{"compound": "Zn4PS2Br", "space_group": "Pc", "method": "r2SCAN", "cell volume per atom [Å³ per atom]": 21}
{"compound": "tetragonal CaTiO3", "space_group": "I4/mcm", "method": "r2SCAN+rVV10", "magnetization M [Bohr magnetons per atom]": 0.0}
{"compound": "α-Pt2Si", "system": "(101) surface", "method": "RPBE", "remark": "on (101), nearest to Pt", "DFT-RPBE energy of side-by-side CH4 dissociation products [eV]": 1.07}
{"compound": "CuGaCOCl4", "space_group": "P-1", "method": "r2SCAN+rVV10", "cell volume per atom [Å³ per atom]": 23, "observed": "volume = 24.42 Å³/atom (288 K, diffraction)"}
{"compound": "Y2ThNi2", "space_group": "C2/m", "system": "(001) surface, no spin", "method": "r2SCAN", "work function φ [eV]": 3.3}
{"compound": "Cs2AgCl3", "space_group": "Pnma", "method": "r2SCAN+rVV10", "magnetization M [Bohr magnetons per atom]": 0.0}
{"compound": "CH", "space_group": "P-3m1", "method": "HSE06", "calculated band gap Eg [eV]": 4.8}
{"compound": "MgNbO3", "space_group": "P-3c1", "method": "HSE06", "calculated smallest valence-to-conduction band separation at the same k-point [eV]": 2.37, "calculated band gap with SOC [eV]": 2.29}
{"compound": "ZnTa2O6", "space_group": "Pbcn", "method": "r2SCAN", "elastic shear modulus [GPa]": 72, "elastic modulus [GPa]": 192}
{"compound": "NaAu(SO4)2", "space_group": "P21/c", "method": "r2SCAN", "magnetization M [Bohr magnetons per atom]": 0.0}
{"compound": "α-PbO2", "space_group": "Pbcn", "method": "HSE06", "magnetization M [Bohr magnetons per atom]": 0.0}
{"compound": "Ba2La6Ni8Sn15Sb", "space_group": "Pmm2", "method": "r2SCAN", "E_f [eV per atom]": -0.7}
{"compound": "SrO2", "space_group": "Pa-3", "method": "r2SCAN", "cell volume per atom [Å³ per atom]": 16, "observed": "SrO2 (I4/mmm): volume = 13.76 Å³/atom (diffraction)"}
{"compound": "ZrW3Re4N12", "space_group": "C2/m", "method": "PBEsol", "elastic shear modulus [GPa]": 157, "elastic modulus [GPa]": 390}
{"compound": "Zr5In7Ga5Sn3", "space_group": "F222", "system": "(051) surface", "method": "r2SCAN", "surface formation energy [J/m²]": 1.0}
{"compound": "MnCo10Al9", "space_group": "P1", "method": "r2SCAN", "elastic shear modulus [GPa]": 107, "elastic modulus [GPa]": 265}
{"compound": "Ni4GeP", "space_group": "Pnma", "system": "(210) surface, no spin", "method": "r2SCAN", "surface formation energy [J/m²]": 1.3}
{"compound": "NaZr6Ta3Nb6N12S6", "space_group": "P-62m", "method": "r2SCAN", "calculated band gap Eg [eV]": 0.0}
{"compound": "α-CoSO4", "method": "r2SCAN+U", "elastic shear modulus [GPa]": 44, "elastic modulus [GPa]": 111}
{"compound": "AlHfBO5", "space_group": "C2/c", "method": "r2SCAN", "calculated smallest valence-to-conduction band separation at the same k-point [eV]": 4.58}
{"compound": "La2TeO6", "space_group": "P212121", "method": "PBEsol", "cell volume per atom [Å³ per atom]": 15}
{"compound": "Hf3Pb2B4", "space_group": "P-6m2", "method": "PBEsol", "compression modulus [GPa]": 96}
{"compound": "YbSn2P2", "space_group": "R-3m", "method": "r2SCAN+rVV10", "calculated band gap Eg [eV]": 0.0}
{"compound": "8H-ZnS", "space_group": "P63mc", "system": "S vacancy", "method": "the study of a defect in DD-RSH-CAM (with r2SCAN's lattice and size correction)", "DD-RSH-CAM acceptor transition level of the defect relative to the valence band maximum [eV]": 3.59, "deepest defect level from the nearest band edge (DD-RSH-CAM) [eV]": 1.89, "EC − ED of the anion vacancy (DD-RSH-CAM) [eV]": 2.21}
{"compound": "Hf5CuAu3", "space_group": "I4mm", "system": "neutral Cu monovacancy, Cu-rich", "method": "r2SCAN", "ΔEf [eV]": 1.4}
{"compound": "ScZr5ZnSb", "space_group": "C2", "method": "r2SCAN+rVV10", "E_f [eV per atom]": -0.3}
{"compound": "Ag2MgCl4", "space_group": "Fd-3m", "method": "r2SCAN+rVV10", "calculated band gap Eg [eV]": 2.9}
{"compound": "Ba8Bi5Mg3O24", "space_group": "Pm-3m", "method": "r2SCAN", "cell volume per atom [Å³ per atom]": 15}
{"compound": "RbGa4O(OH)3F8", "space_group": "P1", "method": "r2SCAN", "E_f [eV per atom]": -2.3}
{"compound": "LaNiSi", "space_group": "P213", "method": "r2SCAN", "cell volume per atom [Å³ per atom]": 20}
{"compound": "SbAsO5", "space_group": "C2", "system": "(100) surface", "method": "r2SCAN+rVV10", "depth of the conduction band minimum below the vacuum level in semilocal DFT [eV]": 6.56, "E_vac − E_VBM (semilocal DFT) [eV]": 7.93}
{"compound": "α-MnMoO4", "space_group": "C2/m", "method": "r2SCAN+U", "η_OER [V]": 0.87, "free energy change from *OH to *O [eV]": 2.10, "Gibbs free energy of OH adsorption [eV]": 1.38, "absolute difference between 1.6 eV and the free energy change of the OH-to-O step [eV]": 0.50}